Simulation summary

r²SCAN+rVV10 run on Ca2Cu3Zn (Fmmm) finished: N(E) within ~0.4 eV of EF = 0.432 states/eV per atom
SOGGA11 run on Ga5AlN3As3 (P3m1), Si substituting for Ga (site 5 of 5), 1 in 15 finished: N(E) within ~0.4 eV of EF = 0.157 states/eV per atom
MGGAC run on MnB2 (P6/mmm) finished: N(E) within ~0.4 eV of EF = 0.122 states/eV per atom, maximum spin magnetic moment on a single atom = 3.036 μ_B [experiment: ordered moment 2.6 μB (powder, for Mn, neutron diffraction)]
r²SCAN+D3(BJ)-ATM+SOC run on Nb2VWC3 (R3m) finished: N(E) within ~0.4 eV of EF = 0.389 states/eV per atom
r²SCAN+rVV10 run on FeCo7 (Fm-3m), neutral Fe-on-Co antisite (next to 12 Co), 32-atom cell finished: N(E) within ~0.4 eV of EF = 0.675 states/eV per atom, electron spin polarization in an energy window around EF = -64.03 %, total magnetic moment per cell = 62.39 μ_B, maximum spin magnetic moment on a single atom = 2.912 μ_B
r²SCAN+rVV10 run on In1 Ir1 Rh1 Ti1 (I-4m2), Nb_{Ti} center, 1 in 8 finished: N(E) within ~0.4 eV of EF = 0.343 states/eV per atom
r²SCAN run on Al8 Cu1 Pt1 Rh2 (C222) finished: N(E) within ~0.4 eV of EF = 0.373 states/eV per atom
r²SCAN+SOC run on L12 VRh3, La_{V} center, 1 in 8 finished: N(E) within ~0.4 eV of EF = 0.717 states/eV per atom
r²SCAN run on Fe1 Ge2 (I4/mcm), Mn_{Fe} center, 1 in 8 finished: N(E) within ~0.4 eV of EF = 0.398 states/eV per atom, electron spin polarization in an energy window around EF = -2.70 %, total magnetic moment per cell = 13.97 μ_B, maximum spin magnetic moment on a single atom = 2.486 μ_B
r²SCAN run on As1 Nb1 Sc1 (P4/nmm), Sn_{Nb} center, 1 in 8 finished: N(E) within ~0.4 eV of EF = 0.589 states/eV per atom
HSE06 run on Al1 C1 Ti3 (Pm-3m), Nb_{Ti} center, 1 in 24 finished: N(E) within ~0.4 eV of EF = 0.457 states/eV per atom
HSE06 run on S6 Sn3 Te2 Zr1 (Cm) finished: N(E) within ~0.4 eV of EF = 0.135 states/eV per atom
GGA-PBEsol run on Zr2Si (I4/mcm), W substituting for Zr, 1 in 16 finished: N(E) within ~0.4 eV of EF = 0.534 states/eV per atom
GGA-PBEsol run on CaCuZnAl (R3m), neutral Zn vacancy, 32-atom cell finished: N(E) within ~0.4 eV of EF = 0.432 states/eV per atom
GGA-PBEsol run on Ga2 Se1 Y2 (C2/m) finished: N(E) within ~0.4 eV of EF = 0.242 states/eV per atom
r²SCAN run on In1 Mg14 Sn1 (P4/mmm), Mg_{i}^0 center, 32-atom cell finished: N(E) within ~0.4 eV of EF = 0.377 states/eV per atom
TM run on SnGe4Si9 (R3m), neutral H interstitial, 42-atom cell finished: N(E) within ~0.4 eV of EF = 0.094 states/eV per atom
GGA-PBEsol run on Ir1 Mg1 Rh1 Ti1 (F-43m), Ti_{Ir}^0 center, 32-atom cell finished: N(E) within ~0.4 eV of EF = 0.459 states/eV per atom
HSE06 run on Zr2AuAg (I4/mmm), In substituting for Au, 1 in 8 finished: N(E) within ~0.4 eV of EF = 0.840 states/eV per atom
r²SCAN+D3(BJ) run on ordered PtSe1.8Te0.2 (P3m1), V_{Se}^0 center (site 3 of 9), 45-atom cell finished: N(E) within ~0.4 eV of EF = 0.240 states/eV per atom
AM05 run on hcp Ag (P6_3/mmc), Cu_{Ag} center, 1 in 36 finished: N(E) within ~0.4 eV of EF = 0.289 states/eV per atom
SCAN+rVV10 run on B2 Ge1 Ir5 Mg2 (P4/mbm) finished: N(E) within ~0.4 eV of EF = 0.137 states/eV per atom
SOGGA11 run on Al2 Cu1 Ti2 (Fmm2) finished: N(E) within ~0.4 eV of EF = 0.706 states/eV per atom
HSE06 run on ordered YbSb2O4Br0.5Cl0.5 (I4/mmm) finished: N(E) within ~0.4 eV of EF = 0.230 states/eV per atom
BEEF-vdW run on Ba3 Ca1 Ir2 O9 (P-3m1), V_{O}^0 center (next to 1 Ir), 30-atom cell finished: N(E) within ~0.4 eV of EF = 0.434 states/eV per atom, electron spin polarization in an energy window around EF = -14.81 %, total magnetic moment per cell = 7.904 μ_B, maximum spin magnetic moment on a single atom = 1.345 μ_B
r²SCAN run on Au2 Bi1 In1 (P-6m2) finished: N(E) within ~0.4 eV of EF = 0.362 states/eV per atom
HSE06 run on Y8Ge5Te (I-4), Bi substituting for Ge (site 1 of 2), 1 in 10 finished: N(E) within ~0.4 eV of EF = 0.654 states/eV per atom
GGA-PBEsol run on Hf6 Pd1 Sb1 (Pm-3) finished: N(E) within ~0.4 eV of EF = 0.926 states/eV per atom, polycrystalline shear modulus in the Voigt-Reuss-Hill approximation = 57.54 GPa, VRH Young's modulus = 150.1 GPa, second-order elastic constant C11 = 238.6 GPa, second-order elastic constant C12 = 72.03 GPa, second-order elastic constant C44 = 44.75 GPa
r²SCAN run on Co8 Mg3 Nb1 (P3m1), Co_{Mg}^0 center (next to 12 Co, 3 Mg and 1 Nb), 36-atom cell finished: N(E) within ~0.4 eV of EF = 0.846 states/eV per atom, electron spin polarization in an energy window around EF = -49.88 %, total magnetic moment per cell = 39.08 μ_B, maximum spin magnetic moment on a single atom = 1.998 μ_B
GGA-PBEsol run on Cr1 Fe3 Nb2 (R-3m), V_{Fe}^0 center, 24-atom cell finished: N(E) within ~0.4 eV of EF = 1.278 states/eV per atom, electron spin polarization in an energy window around EF = -3.73 %, total magnetic moment per cell = 2.842 μ_B, maximum spin magnetic moment on a single atom = 0.781 μ_B
r²SCAN+SOC run on CuNi5Te8 (I-4m2), Mg substituting for Ni (4-fold site), 1 in 10 finished: N(E) within ~0.4 eV of EF = 0.613 states/eV per atom
HSE06 run on C1 Hf1 S1 Zr1 (P6_3mc), V_{Hf}^0 center, 32-atom cell finished: N(E) within ~0.4 eV of EF = 0.202 states/eV per atom